Simulation summary

* InAl2N3 in R3, #146: r2SCAN+D3(BJ)-ATM calculated widest gap near the Fermi level 2.446 eV, calculated gap between filled and empty levels 2.446 eV
* CoSn2 in I4/mcm, #140, Na on the Co site, 1 in 8: r2SCAN meta-GGA lattice constant a 6.380 Å, lattice constant c 5.569 Å, mean distance from the doped site to its 10 nearest neighbours 2.888 Å, change in volume per atom 4.846 %
* Sb2SeTe2, neutral Te-on-Sb antisite (next to 2 Se and 4 Te) in a sheet, 20-atom cell: r2SCAN meta-GGA height between the outermost atoms 7.575 Å, mean outward shift of the defect site's first shell of neighbours 0.077 Å, largest shift of a host atom 0.196 Å
* Ca4Au5In in P4/mmm, #123, (110)-oriented surface, 10.1 Å film: HSE06 hybrid DFT work function 3.05 eV
* trirutile-type MgBi2O6, (001)-oriented surface, 19.6 Å film: HISS+SOC ionization potential 8.55 eV
* fergusonite YNbO4 in C2/c, #15, Sr on the Nb site, 1 in 4: DD-RSH-CAM (remark: doubtful) calculated widest gap near the Fermi level 1.832 eV [expt.: undoped YNbO4 (C2/c): band gap = 4.1 eV (powder, absorption edge and luminescence excitation)]
* MgSn3Zn4O8 in Pm, #6, N on the O site (site 8 of 8), 1 in 16: r2SCAN+D3(BJ) lattice constant a 6.701 Å, lattice constant b 4.163 Å, lattice constant c 8.714 Å, mean distance from the doped site to its 4 nearest neighbours 2.075 Å, change in volume per atom -1.801 %
* Ge6SnSe8 in R-3, #148: r2SCAN+rVV10 mean electron mass 0.68 electron masses
* Ba3CaMg4P4H4 in I4mm, #107: r2SCAN meta-GGA volume 21.0 Å³ per atom
* YTaAl in P4/nmm, (100) surface, 4.1 Å film: r2SCAN+SOC work function 3.43 eV
* Pd7InSb2 in I4/mmm, #139, neutral Sb-site vacancy, 30-atom cell: r2SCAN+SOC density of states within about 0.4 eV of the Fermi level 0.389 states/eV per atom
* Mg2Si in P4/nmm, (100) surface, 6.2 Å film: mBEEF (remark: doubtful: it includes the strain energy of another functional's geometry) surface energy 0.89 J/m²
* TiPtNiZn in I-4m2, #119, Ta on the Ti site, 1 in 8: r2SCAN meta-GGA lattice constant a 3.871 Å, lattice constant c 7.268 Å, mean distance from the doped site to its 12 nearest neighbours 2.695 Å, change in volume per atom 0.727 %
* Pb4SeTe3 in Pm, #6, Sn on the Pb site (site 3 of 4), 1 in 16: PET-OMat-S (machine-learned potential) substitution energy 0.27 eV
* MgCu2SiSTe3 in Cm, #8: PBE0 calculated band gap 2.42 eV
* Y3Sc3RhSi2 in P-62m: DFT-LDA (remark: doubtful: it includes the strain energy of another functional's geometry) energy of formation -0.68 eV per atom